Computed values

Tl2ZrBr6 [Fm-3m] was studied in HSEsol, where its net spin moment equals 0.00 μB/atom. gadolinium(I) chloride [No. 164] was studied in r2SCAN+rVV10, where its cell volume per atom equals 28.2 Å³/atom. CoSeCl [No. 12] was studied in r2SCAN+rVV10, where its cell volume per atom equals 18.8 Å³/atom. Within r2SCAN+U, NaCrTcO4 [Pm] is found to have a cell volume per atom of 12.1 Å³/atom. Within DFT (r2SCAN), Mg3SnTe4 [No. 164] is found to have a crystallographic density Dx of 5.18 g/cm3, a signed distance to the hull of all other phases (positive above) of 76 meV per atom and a cohesive energy per atom of 2.97 eV per atom. Ac3Cu3Sb4 [No. 220] was studied in hybrid DFT (HSE06), where its calculated direct gap Eg^dir equals 0.67 eV. YAu3 [Pmmn] was studied in DFT (r2SCAN), where its cell volume per atom equals 19.8 Å³/atom. CaMgSi [Pnma] was studied in DFT (r2SCAN), where its calculated band gap equals 0.71 eV. Measurements on it find a band gap of 0.26 eV (photoemission). Within r2SCAN+rVV10, Ba3(PO4)2 [R-3m] is found to have an enthalpy of formation of -3.22 eV per atom. Experimentally, Ba3(PO4)2 (R-3m) has a formation enthalpy of -4174 kJ/mol (298.15 K). Within r2SCAN+U, CsFe2AuO5 [No. 67] is found to have a net spin moment of 0.00 μB/atom. Within DFT (PBE), thallous iodide [No. 63] is found to have a calculated direct gap Eg^dir of 2.18 eV. Measurements on it find a band gap of 2.79 eV. Within DFT (r2SCAN), RbAgF5 [No. 4] is found to have a largest local moment of 0.33 μB, a magnetization of 0.00 T and an E(lowest non-FM order) − E(FM) of -24 meV per magnetic atom. Within DFT (r2SCAN), Ba6NiZnSn [No. 71] is found to have a calculated band gap of 0.00 eV. Within DFT (r2SCAN), PuVO4 [No. 141] is found to have a cell volume per atom of 14.2 Å³/atom. TiNiAs [P-62m] (no spin) was studied in DFT (r2SCAN), where its enthalpy of formation equals -0.79 eV per atom. Within r2SCANh, olivine-type Mg2SiS4 [No. 62] is found to have a calculated direct gap Eg^dir of 4.09 eV, a crystallographic density Dx of 2.44 g/cm3 and a signed distance to the hull of all other phases (positive above) of -44 meV per atom.